compound & symmetry & method & result & experiment \\
\hline
AlGeF5 & Immm & r2SCAN & nearest neighbours (Al–F) 1.78 Å; nearest neighbours (Ge–F) 2.13 Å & - \\
Y$_{3}$Mg$_{3}$PtAu$_{2}$ & P$\bar{6}$2m & r2SCAN & bulk modulus 81 GPa & - \\
La4NiZn3 & P4/mmm & r2SCAN & interband ε2 (0.5 eV) 60; interband ε2 (0.75 eV) 56; interband ε2 (1 eV) 31; interband ε2 (1.25 eV) 22; interband ε2 (1.5 eV) 23; interband ε2 (2 eV) 20 & - \\
Zr2AgIn2 & C2/m & r2SCAN & absorption of a small sphere in water (400 to 700 nm) 13 μm²/μm³; absorption of a small sphere in water (700 to 1350 nm) 5.0 μm²/μm³ & - \\
CsTiP2O7 & P21/c & r2SCAN+U & quadrupole coupling size (Ti) 39.5 MHz; highest NQR line (Ti) 8.45 MHz & - \\
SrCuScTe$_{2}$Se & Cmcm & r2SCAN+rVV10 & gap slope with pressure -41.8 meV/GPa; calculated gap slope with log volume 2.22 eV; calculated least direct gap slope with log volume 1.48 eV; hydrostatic bulk modulus 53.0 GPa & - \\
BaScMgPt2 & I-4m2 & r2SCAN & mean Bader charge (Ba) 1.23 e; mean Bader charge (Sc) 1.52 e; mean Bader charge (Mg) 1.49 e; mean Bader charge (Pt) -2.12 e & - \\
Au$_{2}$SnSb & P4/mmm & r2SCAN & states at Fermi level with spin-orbit coupling 0.45 per eV per atom & - \\
C$_{3}$H$_{6}$LiO$_{7}$P & P$\bar{1}$ & r2SCAN+rVV10 & electrons per atom (filled shells, H 1s) 0.5; band centre from the valence band top (filled shells, H 1s) -6.60 eV; electrons per atom (filled shells, C 2p) 2.5; band centre from the valence band top (filled shells, C 2p) -4.78 eV; electrons per atom (filled shells, P 3p) 1.1; band centre from the valence band top (filled shells, P 3p) -5.49 eV & - \\
InSeCl & P2$_{1}$/c & r2SCAN+rVV10 & hole density of states mass 7.9 m_e; effective density of valence states at 300 K 5.6e+20 per cm³; distance to the next valence band 0.00 eV & - \\
V$_{3}$Mo$_{8}$ & C2/m & r2SCAN & interband ε2 (3 eV) 22; interband ε2 (5 eV) 17 & - \\
Y$_{4}$Ti$_{3}$SnO$_{14}$ & R$\bar{3}$m & r2SCAN & formation energy -3.44 eV/atom & - \\
Mg3Ir3Cu2B & P-62m & r2SCAN & shear modulus 76.4 GPa; Young's modulus 199 GPa; Poisson ratio 0.30; density 11 g/cm³; hydrostatic bulk modulus 167 GPa; universal anisotropy index 0.03 & - \\
BaCoWO$_{6}$ & C2 & HSE06 & calculated least direct gap 3.19 eV; calculated band gap with spin-orbit coupling 3.10 eV & - \\
CaPbHgCl$_{6}$ & P$\bar{3}$1c & r2SCAN+rVV10 & mean Bader basin volume (Ca) 13.1 Å³; mean Bader basin volume (Pb) 24.5 Å³; mean Bader basin volume (Hg) 19.6 Å³; mean Bader basin volume (Cl) 32.4 Å³ & - \\
CaCrO$_{3}$ & P$\bar{1}$ & r2SCAN+U & site moments (Cr) 1.73 μB & CaCrO3 (Pnma): ordered moment = 1.2 μB (for Cr, at a low temperature, by neutron diffraction, on a powder) \\